* Cr2Fe3CoGa2C2 (space group Fmmm): r2SCAN meta-GGA volume 11 Å³ per atom
* HfLi2CaSrSe5 (space group #8): r²SCAN+D3(BJ) volume 23 Å³ per atom
* Pd3V (space group #221), +1.6% biaxial strain in the (111) plane: r2SCAN meta-GGA (remark: not the ground state) volume 15 Å³ per atom [experimental value: unstrained Pd3V (I4/mmm): volume 14.34 Å³/atom (diffraction)]
* InAl3P3As (space group Pm): HSE06 hybrid DFT volume 22 Å³ per atom
* 33R-SiC (space group R3m), +0.5% biaxial strain in the (11-20) plane: r2SCAN meta-GGA volume 10 Å³ per atom [experimental value: unstrained SiC (P3m1): volume 10.33 Å³/atom (diffraction)]
* ordered ZnS0.5Se0.5 (space group #115), +1.6% biaxial strain in the (001) plane: optB88-vdW volume 22 Å³ per atom
* BaSbAsO6 (space group #149), at 16 GPa: TM volume 13 Å³ per atom
* Cd2AgGaTe4 (space group I-42m): DFT (PBEsol) volume 32 Å³ per atom
* NiRuHf2 (space group #123): DFT (PBEsol) volume 16 Å³ per atom
* Pt4MoV (space group #47): HISS volume 14 Å³ per atom
* VPd2Au (space group P4/mmm): r2SCAN meta-GGA volume 15 Å³ per atom
* ordered Mg0.25Cd0.75S0.5Se0.5 (space group #160): r2SCAN meta-GGA volume 21 Å³ per atom
* AlSiCN (space group #156), +2.4% biaxial strain in the (0001) plane: DFT (PBEsol) volume 11 Å³ per atom
* AlCuCoW (space group #99): WC volume 13 Å³ per atom
* B2NP (space group #31), at 12 GPa: PET-OMat-S (machine-learned potential) volume 8 Å³ per atom
* BiTaLi2O6 (space group #146), +0.5% biaxial strain in the (0001) plane: DFT (PBEsol) volume 11 Å³ per atom
* ordered In0.6Ga0.4P0.8As0.2 (space group #44), -1% biaxial strain in the (001) plane: r2SCAN meta-GGA volume 24 Å³ per atom
* Pt2B (space group Pnnm): r²SCAN+SOC volume 13 Å³ per atom
* Al2Ag4La (space group #139): DFT (PBEsol) volume 19 Å³ per atom
* SrSeO4 (space group I41/a), -2.25% biaxial strain in the (001) plane: r2SCAN meta-GGA volume 14 Å³ per atom [experimental value: unstrained SrSeO4 (P21/c): volume 14.52 Å³/atom (diffraction)]
* RhIr2Ta3Zr6 (space group #65), +2.25% biaxial strain in the (100) plane: DFT (PBEsol) volume 19 Å³ per atom
* GaAl2BaSi (space group #107): rev-vdW-DF2 volume 22 Å³ per atom
* RhPt (space group Pm-3m): optB88-vdW volume 15 Å³ per atom
* WTi2 (space group #164): DFT (PBEsol) volume 16 Å³ per atom
* WC-type MoP, +1.6% uniaxial strain along [1-100]: DFT (PBEsol) volume 14 Å³ per atom [experimental value: unstrained MoP (P-6m2): volume 14.35 Å³/atom (diffraction)]
* ordered TiS1.25Te0.75 (space group #156), -1.2% uniaxial strain along [11-20]: r²SCAN+D3(BJ) volume 22 Å³ per atom
* W2GaC (space group R3m): MACE-MPA-0 (machine-learned potential) volume 13 Å³ per atom
* Ca6S5Se (space group #12), -3% uniaxial strain along [100]: DFT (PBEsol) volume 22 Å³ per atom
* Pb4GeSe2Te3 (space group R3m): r2SCAN meta-GGA volume 31 Å³ per atom
* PbGe8Si3 (space group #156), at 1 GPa: DFT (PBEsol) volume 23 Å³ per atom
* ZnLaMg (space group #189): BEEF-vdW volume 26 Å³ per atom
* V3Ti (space group #225): r²SCAN+SOC volume 14 Å³ per atom